Computed values

TaWS2Se2 [P3m1] | DFT-LDA (remark: doubtful: it includes the strain energy of another functional's geometry) | formation energy -0.9 eV per atom
Co2PtNi2 [R3m], +1.2% biaxial strain in the (11-20) plane | SevenNet-l3i5 (machine-learned potential) | energy relative to the unstrained cell 2.707 meV/atom | mean in-plane stress, positive in tension 2.924 GPa
Al2ScB3N6 [No. 38] | PBE+D3(BJ) (remark: doubtful) | hole mass (harmonic mean over directions) 0.937 m_e
Ga5ScN6 [No. 156] | DFT-LDA | hole mass (harmonic mean over directions) 0.596 m_e
Sn3SeTe2 [P-3m1], at 2 GPa | GGA-PBEsol | lowest optical phonon at the zone centre (negative if imaginary) 54.23 cm⁻¹
ScAlN2 [Pna21], -2.25% biaxial strain in the (100) plane, other dimensions held | GGA-PBEsol (remark: doubtful) | electron effective mass 1.04 electron masses
ScPb2NbO6 [Pmm2], +1.6% uniaxial strain along [010], other dimensions held | HSE03 | calculated smallest direct gap 3.299 eV; vs experimental value: unstrained ScPb2NbO6 (alloy, Pm-3m): band gap = 3.2 eV (optical absorption edge)
Si [No. 206], -1.5% (001) biaxial strain | SCC-DFTB (tight binding) | lowest optical phonon at the zone centre (negative if imaginary) 167.0 cm⁻¹
NiMnS2 [No. 166] | GGA-PBE (remark: doubtful) | density of states within about 0.4 eV of the Fermi level 0.504 states/eV per atom | spin polarisation near the Fermi level 13.73 % | largest spin moment on one atom 3.522 μB
In2NSb [No. 156] | r2SCAN meta-GGA | volume 24 Å³ per atom
ordered Cd0.25Zn0.75O [No. 38], +0.5% (001) biaxial strain | GGA-PBE | volume 14 Å³ per atom
GaAlAsSb [R3m] | r2SCAN meta-GGA | volume 26 Å³ per atom
Al2W3Hf3C4 [No. 156] | GGA-PBEsol | formation energy -0.4 eV per atom
Ni3Au [Pm-3m] | GGA-PBEsol | lowest optical phonon at the zone centre (negative if imaginary) 141.5 cm⁻¹
ZrS2, 2D sheet | HSE06 hybrid DFT | calculated band gap 1.9 eV
monoclinic ZrO2 [No. 14], +0.75% [010] uniaxial strain | GGA-PBEsol | longest distance from Zr to its first shell of neighbours 2.255 Å | mean transverse strain -0.355 %